r²SCAN+U predicts that FeSb3(PO4)6 (space group R3, rhombohedral) has a shear modulus of elasticity of 49.7 GPa, a tensile modulus of 120 GPa, a Poisson's ratio of 0.21, a mass per unit volume of 3.70 g/cc, a B of 67.4 GPa and a universal elastic anisotropy index of 0.52. r²SCAN predicts that MgPt7Si2 (space group I4/mmm, tetragonal) has a shear modulus of elasticity of 74.1 GPa, a tensile modulus of 200 GPa, a Poisson's ratio of 0.35, a mass per unit volume of 15.6 g/cc, a B of 215 GPa and a universal elastic anisotropy index of 0.45. r²SCAN predicts that Ir2TiGa (space group I4/mmm, tetragonal) has a shear modulus of elasticity of 116 GPa, a tensile modulus of 303 GPa, a Poisson's ratio of 0.30, a mass per unit volume of 14.6 g/cc, a B of 253 GPa and a universal elastic anisotropy index of 0.36. r²SCAN gives YbPdGa2 (space group Cmcm, orthorhombic) a shear modulus of elasticity of 36.0 GPa, a tensile modulus of 95.2 GPa, a Poisson's ratio of 0.32, a mass per unit volume of 9.49 g/cc, a B of 89.0 GPa and a universal elastic anisotropy index of 0.72. r²SCAN gives EuFe2As2 (space group I4/mmm, tetragonal) a shear modulus of elasticity of 33.9 GPa, a tensile modulus of 85.9 GPa, a Poisson's ratio of 0.27, a mass per unit volume of 7.19 g/cc, a B of 60.5 GPa and a universal elastic anisotropy index of 0.47. Measurements on EuFe2As2 (I4/mmm) find a bulk modulus of 39.3 GPa (tetragonal, powder, 300 K, high-pressure XRD). r²SCAN predicts that YRhPt (space group Imma, orthorhombic) has a shear modulus of elasticity of 71.3 GPa, a tensile modulus of 188 GPa, a Poisson's ratio of 0.32, a mass per unit volume of 11.8 g/cc, a B of 174 GPa and a universal elastic anisotropy index of 0.30. r²SCAN predicts that PrRh3B (space group Pm-3m, cubic) has a shear modulus of elasticity of 81.3 GPa, a tensile modulus of 212 GPa, a Poisson's ratio of 0.31, a mass per unit volume of 9.98 g/cc, a B of 182 GPa and a universal elastic anisotropy index of 0.21. r²SCAN predicts that Pd3ZnAl2 (space group P4/mmm) has a shear modulus of elasticity of 49.0 GPa, a tensile modulus of 134 GPa, a Poisson's ratio of 0.37, a mass per unit volume of 8.60 g/cc, a B of 165 GPa and a universal elastic anisotropy index of 3.2. r²SCAN gives Ti8Ga4CN3 (space group P-3m1) a shear modulus of elasticity of 120 GPa, a tensile modulus of 289 GPa, a Poisson's ratio of 0.21, a mass per unit volume of 5.69 g/cc, a B of 166 GPa and a universal elastic anisotropy index of 0.05. r²SCAN+rVV10 gives La3AlTe6 (space group Cmc21, orthorhombic) a shear modulus of elasticity of 17.8 GPa, a tensile modulus of 46.6 GPa, a Poisson's ratio of 0.31, a mass per unit volume of 5.61 g/cc, a B of 40.2 GPa and a universal elastic anisotropy index of 0.19. r²SCAN+U predicts that AgV2(PO4)3 (space group R-3c) has a shear modulus of elasticity of 49.0 GPa, a tensile modulus of 132 GPa, a Poisson's ratio of 0.35, a mass per unit volume of 3.65 g/cc, a B of 146 GPa and a universal elastic anisotropy index of 0.50. r²SCAN gives AlPSeS3 (space group P1, triclinic) a shear modulus of elasticity of 17.2 GPa, a tensile modulus of 42.1 GPa, a Poisson's ratio of 0.23, a mass per unit volume of 2.71 g/cc, a B of 24.5 GPa and a universal elastic anisotropy index of 2.2. r²SCAN+rVV10 gives rock-salt CsCl a shear modulus of elasticity of 6.3 GPa, a tensile modulus of 16.7 GPa, a Poisson's ratio of 0.33, a mass per unit volume of 3.37 g/cc, a B of 16.2 GPa and a universal elastic anisotropy index of 6.3. Experiment gives CsCl (Fm-3m) a density of 3.23 g/cm³ (halite type, high-temperature phase). Experiment gives CsCl (CsCl structure, Pm-3m) a shear modulus of 9.91 GPa (polycrystal, 298 K, Voigt-Reuss-Hill average of single-crystal constants, from single-crystal elastic constants). Experiment gives CsCl (Pm-3m) a Poisson's ratio of 0.27. Experiment gives CsCl (cesium chloride, Pm-3m) a bulk modulus of 18.27 GPa (single crystal, from stiffness constants). Experiment gives CsCl (cubic, Pm-3m) a Young's modulus of 25 GPa (polycrystal, 293 K). r²SCAN predicts that LuPd2Si2 (space group I4/mmm, tetragonal) has a shear modulus of elasticity of 53.6 GPa, a tensile modulus of 143 GPa, a Poisson's ratio of 0.34, a mass per unit volume of 8.93 g/cc, a B of 143 GPa and a universal elastic anisotropy index of 0.30. r²SCAN+rVV10 gives C10H6Br4Cl2HgN2 (space group P-4b2, tetragonal) a shear modulus of elasticity of 6.6 GPa, a tensile modulus of 17.5 GPa, a Poisson's ratio of 0.32, a mass per unit volume of 3.28 g/cc, a B of 16.3 GPa and a universal elastic anisotropy index of 0.91. r²SCAN predicts that V2Te2O9 (space group P21/c) has a shear modulus of elasticity of 28.7 GPa, a tensile modulus of 67.3 GPa, a Poisson's ratio of 0.17, a mass per unit volume of 4.76 g/cc, a B of 33.7 GPa and a universal elastic anisotropy index of 1.4. r²SCAN gives VCoIrZn (space group F-43m, cubic) a shear modulus of elasticity of 81.9 GPa, a tensile modulus of 219 GPa, a Poisson's ratio of 0.34, a mass per unit volume of 11.9 g/cc, a B of 225 GPa and a universal elastic anisotropy index of 1.6. r²SCAN predicts that LiCaPO4 (space group P31c, trigonal) has a shear modulus of elasticity of 41.9 GPa, a tensile modulus of 96.3 GPa, a Poisson's ratio of 0.15, a mass per unit volume of 2.91 g/cc, a B of 42.4 GPa and a universal elastic anisotropy index of 0.48. r²SCAN gives Pd3Ag2 (space group R-3m) a shear modulus of elasticity of 48.6 GPa, a tensile modulus of 131 GPa, a Poisson's ratio of 0.35, a mass per unit volume of 11.3 g/cc, a B of 148 GPa and a universal elastic anisotropy index of 1.3. r²SCAN predicts that Cs2ReF6 (space group P-3m1, trigonal) has a shear modulus of elasticity of 12.2 GPa, a tensile modulus of 31.5 GPa, a Poisson's ratio of 0.30, a mass per unit volume of 5.52 g/cc, a B of 25.2 GPa and a universal elastic anisotropy index of 0.35. r²SCAN predicts that ScAgAuGa (space group F-43m, cubic) has a shear modulus of elasticity of 18.2 GPa, a tensile modulus of 51.7 GPa, a Poisson's ratio of 0.42, a mass per unit volume of 9.93 g/cc, a B of 113 GPa and a universal elastic anisotropy index of 19. r²SCAN predicts that Cu4MnS4 (space group I-42m, tetragonal) has a shear modulus of elasticity of 33.2 GPa, a tensile modulus of 87.8 GPa, a Poisson's ratio of 0.32, a mass per unit volume of 4.79 g/cc, a B of 81.9 GPa and a universal elastic anisotropy index of 0.20. r²SCAN gives Sc3AuAl2 (space group P4/mmm, tetragonal) a shear modulus of elasticity of 40.1 GPa, a tensile modulus of 105 GPa, a Poisson's ratio of 0.31, a mass per unit volume of 5.52 g/cc, a B of 90.6 GPa and a universal elastic anisotropy index of 3.4. r²SCAN predicts that CaMg5Au6 (space group P2/m) has a shear modulus of elasticity of 27.5 GPa, a tensile modulus of 74.3 GPa, a Poisson's ratio of 0.35, a mass per unit volume of 10 g/cc, a B of 82.0 GPa and a universal elastic anisotropy index of 0.86.